{"compound": "PtSSe", "system": "sheet, -0.8% biaxial strain in its plane", "method": "DFT (PBEsol)", "remark": "doubtful", "ionization energy [eV]": 5.63}
{"compound": "zinc-blende scandium nitride", "method": "DFT (PBE)", "volume [Å³/atom]": 14.6, "measured": "ScN (Fm-3m): volume = 11.39 Å³/atom (diffraction)"}
{"compound": "NbZrHfN3", "space_group": "No. 44", "system": "[100] axis strained uniaxially by +1%", "method": "PET-MAD-S 1.6 (machine-learned potential)", "volume [Å³/atom]": 11.6}
{"compound": "PtHfSe2Te2", "system": "nanosheet, under an in-plane biaxial strain of +1.5%", "method": "rSCAN", "remark": "doubtful", "electron affinity [eV]": 4.84}
{"compound": "NiAu2PtSi4", "space_group": "No. 6", "method": "MACE-MPA-0 (machine-learned potential)", "shear modulus (Hill average) [GPa]": 25.37, "Young's modulus (Hill average) [GPa]": 69.81, "Poisson's ratio (Hill average)": 0.376, "longitudinal speed of sound in a polycrystal [km/s]": 3.659, "transverse speed of sound in a polycrystal [km/s]": 1.632, "elastic Debye temperature [K]": 215.1}
{"compound": "ZrHf3O8", "space_group": "C222", "system": "+2% biaxial strain in the (010) plane", "method": "DFT (PBEsol)", "remark": "doubtful", "hole mass (harmonic mean over directions) [m_e]": 1.671, "energy relative to the unstrained cell [meV/atom]": 9.632}
{"compound": "Al2GaP3", "space_group": "No. 9", "method": "GFN1-xTB (tight binding)", "volume [Å³/atom]": 21.8}
{"compound": "orthorhombic germanium telluride", "method": "hybrid DFT (HSE06)", "calculated band gap [eV]": 0.64, "measured": "GeTe (amorphous): optical gap = 0.7 eV (amorphous)"}
{"compound": "Mo2WN3", "space_group": "No. 36", "system": "at 7.5 gigapascals", "method": "DFT (PBEsol)", "density of states within about 0.4 eV of the Fermi level [states/eV per atom]": 0.442}
{"compound": "LaLuAl2O6", "space_group": "I-42m", "system": "-1% biaxial strain in the (001) plane", "method": "SevenNet-l3i5 (machine-learned potential)", "energy relative to the unstrained cell [meV/atom]": 1.894, "mean in-plane stress, positive in tension [GPa]": -2.897}
{"compound": "Al2Ba3Si2", "space_group": "No. 71", "system": "+0.5% biaxial strain parallel to (001)", "method": "DFT (r2SCAN)", "longest distance from Al to its first shell of neighbours [Å]": 2.597, "strain normal to the (001) plane [%]": -0.326}
{"compound": "3R-molybdenum disulfide", "space_group": "No. 160", "system": "-3% (0001) biaxial strain, out-of-plane dimension fixed", "method": "GW (G0W0 from PBE)", "calculated band gap [eV]": 1.20}
{"compound": "SnGeGaSb3Te8", "space_group": "No. 6", "system": "[010] axis strained uniaxially by +1.2%", "method": "PBE+D3(BJ)", "density of states within about 0.4 eV of the Fermi level [states/eV per atom]": 0.408, "uniaxial stress, positive in tension [GPa]": 0.495}
{"compound": "ZnSiN2", "space_group": "P3m1", "method": "GLLB-SC", "calculated smallest direct gap [eV]": 1.917}
{"compound": "Mn2Zr3Ge6", "space_group": "No. 59", "method": "DFT (PBE)", "net magnetic moment [μB/atom]": 0.36}
{"compound": "Be2MgN2", "space_group": "No. 164", "method": "DFT-LDA", "elastic constant C33 [GPa]": 447.8, "elastic constant C44 [GPa]": 173.9, "Poisson's ratio (Hill average)": 0.153, "longitudinal speed of sound in a polycrystal [km/s]": 11.94, "transverse speed of sound in a polycrystal [km/s]": 7.640, "elastic Debye temperature [K]": 1284}
{"compound": "15R-silicon carbide", "space_group": "No. 160", "system": "+1% biaxial strain parallel to (0001)", "method": "PET-OMat-S (machine-learned potential)", "volume [Å³/atom]": 10.7, "measured": "unstrained SiC (P3m1): volume = 10.35 Å³/atom (diffraction)"}
{"compound": "ZnCd2MgO4", "space_group": "No. 156", "system": "-4.5% biaxial strain parallel to (0001)", "method": "DFT (PBEsol)", "energy relative to the unstrained cell [meV/atom]": 26.72, "mean in-plane stress, positive in tension [GPa]": -7.046}
{"compound": "Co2Mg", "space_group": "No. 194", "system": "ferromagnetic (11-20) sheets with alternating magnetization", "method": "DFT-LDA", "calculated band gap [eV]": 0.00}
{"compound": "LuNaO2", "space_group": "No. 166", "method": "DFT (PBE)", "lowest optical phonon at the zone centre (negative if imaginary) [cm⁻¹]": 124.1}
{"compound": "LaAgI4", "space_group": "No. 26", "method": "vdW-DF-cx", "calculated band gap [eV]": 1.78}
{"compound": "TiNbN2", "space_group": "No. 174", "method": "DFT (PBEsol)", "formation energy [eV/atom]": -1.47}
{"compound": "Ni4Cr2MgGe6", "space_group": "No. 65", "method": "DFT (PBE)", "formation energy [eV/atom]": -0.17}
{"compound": "BST50 (BaSrTi2O6)", "space_group": "No. 38", "method": "DFT (PBE)", "volume [Å³/atom]": 12.8}